First-principles data

1. trigonal Zr$_{2}$N$_{2}$S (P$\bar{3}$m1), biaxially strained by +3% in the (0001) plane, cell otherwise fixed: HSE06@PBE calculated band gap E$_{g}$ 1.67 eV; vs experiment: Zr2N2S (P63/mmc): optical gap 2.9 eV (film, nanostructure, 99 nm, ellipsometry)
2. L12 YIn$_{3}$, biaxially strained by +1.5% in the (001) plane, cell otherwise fixed: r2SCAN meta-GGA calculated band gap E$_{g}$ 0.00 eV; vs experiment: unstrained YIn3 (Pm-3m): band gap 0 eV (a metal, no gap)
3. rhombohedral KO$_{3}$Br (R3m): rSCAN calculated band gap E$_{g}$ 4.06 eV
4. 3C-GaP, -0.75% equibiaxial strain in (001): DFT (PBE) calculated band gap E$_{g}$ 1.51 eV; vs experiment: unstrained GaP (zinc blende, F-43m): band gap 2.26 eV (indirect)
5. rock-salt RbCl: PBE0@PBE calculated band gap E$_{g}$ 7.10 eV; vs experiment: band gap 8.2 eV (NaCl type)
6. antifluorite Li$_{2}$Te: HSE06@PBE calculated band gap E$_{g}$ 3.10 eV
7. trigonal K$_{2}$PtC$_{2}$ (P$\bar{3}$m1): GW (G₀W₀@LDA) calculated band gap E$_{g}$ 1.39 eV
8. zinc-blende GaAs (F$\bar{4}$3m), -1.5% [001] uniaxial strain: GW (G₀W₀@PBEsol) calculated band gap E$_{g}$ 1.16 eV; vs experiment: unstrained GaAs (cubic, F-43m): band gap 1.4 eV (298 K)
9. rock-salt KF, at 6 gigapascals: PBE0 calculated band gap E$_{g}$ 9.94 eV; vs experiment: KF (rocksalt, Fm-3m) at ambient pressure: band gap 10.9 eV (80 K, direct, Γ15(3/2)-Γ1 interband threshold, optical absorption)
10. trigonal CaZn$_{2}$P$_{2}$ (P$\bar{3}$m1): DFT (PBEsol) calculated band gap E$_{g}$ 0.73 eV
11. tetragonal ordered Sc$_{0.5}$In$_{0.5}$N (P$\bar{4}$m2), -1% equibiaxial strain in (001): DFT (PBEsol) calculated band gap E$_{g}$ 1.21 eV
12. half-Heusler HfPtGe, +2% equibiaxial strain in (110): GW (G₀W₀@PBE) calculated band gap E$_{g}$ 1.18 eV